Q: What does r2SCAN+rVV10 give for Ba2Pb [Fm-3m, no. 225]?
A: The V/N is 49.8 Å³ per atom.

Task: estimate the r2SCAN+U result for HgAl2CrF8 [Cmmm].
Answer: V/N 15.0 Å³ per atom

Q: What does r2SCAN+U give for Mg2FeRuO6 [R32, no. 155]?
A: The V/N is 10.4 Å³ per atom.

Q: What does r2SCAN give for Rb2KAlF6 [Fm-3m, no. 225]?
A: The V/N is 16.2 Å³ per atom.

Q: What does r2SCAN+D4 give for bismuth chloride (BiCl3) [P-1, no. 2]?
A: The V/N is 28.6 Å³ per atom.
Experiment gives BiCl3 (Pna21) a volume of 27.58 Å³/atom (diffraction).

Q: What does r2SCAN+rVV10 give for Ba2SrI6 [P-3, no. 147]?
A: The V/N is 41.4 Å³ per atom.

Task: estimate the r2SCAN result for rocksalt strontium sulfide.
Answer: V/N 27.6 Å³ per atom
As measured, it has a volume of 27.14 Å³/atom (diffraction).

Task: estimate the HSE06 result for Tl2Hf(BO3)2 [R-3m, no. 166].
Answer: V/N 15.5 Å³ per atom

Task: estimate the r2SCANh result for SrNbO2N [Pmc21].
Answer: V/N 13.3 Å³ per atom

Q: What does PBE give for Cs2KAs [P213, no. 198]?
A: The V/N is 45.0 Å³ per atom.

Task: estimate the r2SCAN+U result for Li2CoInO4 [P4122, no. 91].
Answer: V/N 9.5 Å³ per atom

Task: estimate the r2SCAN result for ZrMn [Pm-3m, no. 221] (nonmagnetic calculation).
Answer: V/N 16.0 Å³ per atom

Task: estimate the r2SCAN+rVV10 result for TaPb7S2 [P-6m2, no. 187].
Answer: V/N 26.8 Å³ per atom

Q: What does PBE give for CeNiC2 [Amm2, no. 38]?
A: The V/N is 13.1 Å³ per atom.

Q: What does r2SCAN give for Cd4MnS5 [R3m, no. 160]?
A: The V/N is 24.6 Å³ per atom.

Task: estimate the HSE06 result for CdInGaTe4 [I-4, no. 82].
Answer: V/N 35.1 Å³ per atom